Calculated properties

With r²SCAN, we obtain for tetragonal TaPd (P4/nmm) a unit-cell parameter a of 3.291 Å, a c lattice constant of 6.073 Å, a theoretical density of 14.51 g/cm³, a mean nearest-neighbour distance of 2.699 Å, a minimum first-shell distance around Ta of 2.699 Å and a largest Ta–ligand distance in the first coordination shell of 3.291 Å.

With vdW-DF2, we obtain for hexagonal ZrNi₂Zn₃ (P6/mmm) a cell volume per atom of 15.6 Å^3/atom.

In experiments on Mn3Si2Te6 (P-31c) at ambient pressure, the ordered moment is 4.2 μB (single crystal, for Mn, 4 K, single-crystal neutron diffraction). Calculations on Mn3Si2Te6 (P-31c) (at 4.5 GPa) with r²SCAN (remark: not the ground state) yield an average DOS within approximately ±0.4 eV of the Fermi level of 0.390 states/eV per atom, a DOS spin polarization near EF of 11.75 % and a maximum atom-resolved spin moment of 3.836 μB.

As measured, SrSnO3 (Pnma) at ambient pressure has a volume of 13.07 Å³/atom (diffraction). With HSE, we obtain for orthorhombic SrSnO₃ (Imma) (at 2.5 GPa) a cell volume per atom of 13.1 Å^3/atom.

Calculations on CuHgTlTe3 (Cm) with DFT-LDA (remark: without LO-TO splitting) yield a highest Γ-point phonon frequency of 191 1/cm.

Calculations on tetragonal Ir₂NbGe₂ (I4/mmm) (on the lattice of Co2NbGe2) with GGA-PBEsol yield a theoretical band gap of 0.00 eV.

Measurements on C10H24Cu2N4O8 (P-1) at ambient pressure find a volume of 8.57 Å³/atom (123 K, diffraction). Calculations on triclinic C₁₀H₂₄Cu₂N₄O₈ (P-1) (at 1 GPa) with r2SCAN+D4 (remark: not the ground state) yield a cell volume per atom of 7.9 Å^3/atom.

With r²SCAN, we obtain for rhombohedral Zr₄CrN₅ (R-3m) an E_f of -1.72 eV per atom.

Calculations on cubic Ca₂HgSn (Fm-3m) with r²SCAN yield a cell volume per atom of 28.0 Å^3/atom.

With PBE0, we obtain for monoclinic InBiSb₂S₃Te₃ (Cm) (Cm order with 67% unlike pairs) a strong-absorption edge at α = 10 × 10⁴ cm⁻¹ of 1.702 eV, a 589 nm reflectivity of 47.64 %, an index of refraction at 589 nm of 5.100, an imaginary part of the refractive index at 589 nm of 1.322, an index of refraction at 193 nm of 1.048 and an imaginary part of the refractive index at 193 nm of 1.938.

With DFT-LDA, we obtain for monoclinic Ag₇In₃ (C2/m) (remark: doubtful) an average DOS within approximately ±0.2 eV of the Fermi level of 0.265 states/eV per atom.

With r²SCAN, we obtain for VRh2Ga (I4/mmm) a net magnetization of 0.22 μB per atom.